Ca$_2$NiPd (#71) / PBEsol / volume 20.0 Å³/atom
Y$_2$InGa (#38) / PET-OMAD-S (machine-learned potential) / shear modulus (Hill average) 32.86 GPa / Young's modulus (Hill average) 83.92 GPa / Poisson's ratio (Hill average) 0.277 / longitudinal speed of sound in a polycrystal 4.217 km/s / transverse speed of sound in a polycrystal 2.342 km/s / elastic Debye temperature 265.2 K
TaCr$_2$Mn (#216), (111) biaxial strain, ε = -1.2% / PET-OMat-S (machine-learned potential) / energy relative to the unstrained cell 3.983 meV/atom / mean in-plane stress, positive in tension -4.069 GPa
Ag2SiSe3 (P21/c), on the lattice of Ag2SiS3 / HSE06 / calculated smallest direct gap 1.950 eV
Ca$_2$Y$_2$AgAuSe$_2$Te$_4$ (#38) / DD-r2SCANH+SOC / calculated smallest direct gap 1.635 eV
Fe3PdB2 (Fmm2) / r2SCAN / net moment 1.26 μB/atom
HfV$_2$WN$_4$ (#25) / SevenNet-0 (machine-learned potential) (remark: doubtful: it relaxed to a cell whose proportions differ from the given one's by over 8%; without LO-TO splitting) / top optical phonon 723 cm-1
CuVN$_2$ (#166) / BLYP / density of states within about 0.2 eV of the Fermi level 0.433 states/eV per atom / mean Fermi velocity 2.181 10⁵ m/s
CuIn$_4$ (#221) / LAK / calculated band gap 0.00 eV
VTaNb (#156), in the TiTaNb lattice / PBEsol / resistivity times mean free path, ρλ (in the basal plane) 6.167 10⁻¹⁶ Ω m² / resistivity times mean free path, ρλ (along c) 5.449 10⁻¹⁶ Ω m²
HgF (#139) / LDA / volume 17.0 Å³/atom; vs lab value: volume = 18.25 Å³/atom (diffraction)
c-BN, (110) biaxial strain, ε = +0.8% / PET-MAD-S 1.6 (machine-learned potential) / volume 5.9 Å³/atom; vs lab value: unstrained BN (F-43m): volume = 5.91 Å³/atom (diffraction)